First-principles data

* CuSi (space group Immm): HSE06 theoretical electronic band gap 0.00 eV
* CsSnFBr2 (space group P2_1/m, monoclinic): vdW-DF2 mean atomic volume 34.6 Å³ per atom
* Cd2Sn2SSe2Te (space group Pmm2): HSE06 density of states N(E) averaged over approximately EF ± 0.2 eV 0.159 states/eV per atom
* SrSb2SnO6 (space group R3), +4.5% uniaxial strain along [0001]: PBEsol lowest optical phonon frequency at Γ (imaginary shown as negative) 55.99 cm⁻¹, direction-averaged optical dielectric constant 4.037, directionally averaged long-wavelength refractive index 2.009, refractive index difference ne − no -0.049
* famatinite In0.25Ga0.75As: CHGNet 0.3.0 (machine-learned potential) (remark: without LO-TO splitting) top zone-centre optical mode 150 cm⁻¹
* Ga2AlP3 (space group P3m1, trigonal), +2% biaxial strain parallel to (0001): r2SCAN mean atomic volume 21.0 Å³ per atom
* Sr2ZnSe2F2 (space group P-4m2, tetragonal): LDA (remark: without LO-TO splitting) top zone-centre optical mode 334 cm⁻¹
* tilasite (CaMgAsO4F): HSE06 theoretical Eg^dir 6.327 eV
* CsOsF6 (space group R-3m): HSE06 mean atomic volume 19.8 Å³ per atom
* BiMoN3 (space group Cmcm), -2% biaxial strain in the (001) plane: PBEsol mean atomic volume 13.8 Å³ per atom
* Ag3SbO4 (space group P-43n), +2% uniaxial strain along [110]: HSE12 (remark: doubtful) theoretical electronic band gap 1.21 eV
* A15 Ta3Au, -0.5% strain applied along the [001] axis: HSE06 density of states N(E) averaged over approximately EF ± 0.2 eV 1.091 states/eV per atom, ΔE vs. the undeformed cell 0.502 meV/atom, σ (uniaxial, tension positive) -1.837 GPa
* Ag, +0.75% biaxial strain parallel to (110): SCC-DFTB (tight binding) mean atomic volume 19.4 Å³ per atom; vs measured: unstrained Ag (Fm-3m): volume = 16.87 Å³/atom (diffraction)
* BaYSe2F (space group P4/mmm), -3% biaxial strain in the (001) plane: r2SCAN+D3(BJ) lowest optical phonon frequency at Γ (imaginary shown as negative) 41.48 cm⁻¹, direction-averaged optical dielectric constant 5.185, directionally averaged long-wavelength refractive index 2.277, refractive index difference ne − no -0.329
* CoRhIn2O8 (space group P-1): HSE06 mean atomic volume 11.1 Å³ per atom
* W2S3Te (space group P3m1), -2% uniaxial strain along [11-20]: r2SCAN+D3(BJ) lattice constant a 3.244 Å, lattice parameter c 12.88 Å, ρ 8.474 g/cc, average nearest-neighbor distance 2.453 Å, shortest S–neighbor distance in the first coordination shell 2.395 Å, longest S bond length in the first coordination shell 2.430 Å
* TiNiPt5 (space group P4/mmm): BEEF-vdW net magnetic moment μ 0.21 μB/atom
* PbCdSn2Se4 (space group P2/m, monoclinic), -1.5% strain applied along the [100] axis: PBEsol lowest optical phonon frequency at Γ (imaginary shown as negative) 31.95 cm⁻¹
* NaLi2As (space group R3m, rhombohedral): PBEsol polycrystalline shear modulus in the Voigt-Reuss-Hill approximation 17.08 GPa, Young's modulus E in the Hill approximation 40.88 GPa, elastic stiffness c11 78.28 GPa, elastic stiffness c12 13.75 GPa, elastic stiffness c13 1.92 GPa
* PbVAsO6 (space group P312): PBEsol lowest optical phonon frequency at Γ (imaginary shown as negative) -127.7 cm⁻¹
* AuCdAlS3 (space group Cm, monoclinic): SevenNet-0 (machine-learned potential) polycrystalline shear modulus in the Voigt-Reuss-Hill approximation 13.24 GPa, Young's modulus E in the Hill approximation 35.92 GPa, Poisson's ratio (Hill) 0.357, longitudinal sound speed in the polycrystalline material 3.413 km/s, aggregate shear-wave velocity VS 1.610 km/s, Debye temperature from elastic constants 188.5 K
* ordered Zn2Se0.5S0.5Po (space group I-4, tetragonal), uniaxial [110] strain of +3%, laterally clamped: GAM (remark: doubtful: the gap is so narrow that the bands may be crossed or inverted) theoretical Eg^dir 0.172 eV
* ordered Ba0.25Sr0.5Ca0.25Se (space group P2/m, monoclinic), -2% strain applied along the [100] axis: PET-OMAD-S+D3(BJ) (machine-learned potential) mean atomic volume 28.7 Å³ per atom
* NiAs-type SnCu, +1.2% biaxial strain parallel to (10-10): HSE03 (remark: doubtful: the k-mesh, or the interpolation on it, may be too coarse) density of states N(E) averaged over approximately EF ± 0.2 eV 0.289 states/eV per atom, average Fermi velocity 12.60 10⁵ m/s
* ordered Sn0.125Ge0.125Si0.75 (space group P-42m, tetragonal): HLE17 theoretical Eg^dir 0.909 eV
* CoAlSi (space group P4/nmm, tetragonal): HSE06 mean atomic volume 12.9 Å³ per atom
* LaPtNiSn (space group R3m, rhombohedral): PBEsol (remark: without LO-TO splitting) top zone-centre optical mode 208 cm⁻¹
* CaWO4 (space group I4_1/a, tetragonal), +1% strain applied along the [001] axis: optB88-vdW ΔE vs. the undeformed cell 0.429 meV/atom, σ (uniaxial, tension positive) 1.041 GPa
* MnP-type NiSi (space group Pnma), +2.25% uniaxial strain along [010]: AM05 mean atomic volume 11.7 Å³ per atom; vs measured: unstrained NiSi (Pnma): volume = 12.15 Å³/atom (diffraction)
* TaInSe2 (space group P-6m2): LDA formation energy per atom -0.68 eV atom⁻¹
* ordered Ga0.25Al0.75As0.25Sb0.75 (space group P3m1, trigonal): r2SCAN (remark: without LO-TO splitting) top zone-centre optical mode 356 cm⁻¹
* AuCuGa2TeSe3 (space group Cm, monoclinic): r2SCAN ρ 6.477 g/cc, average nearest-neighbor distance 2.447 Å, lattice constant a 8.047 Å, b-axis length 8.231 Å, lattice parameter c 7.144 Å, lattice angle β of the conventional cell 124.1 °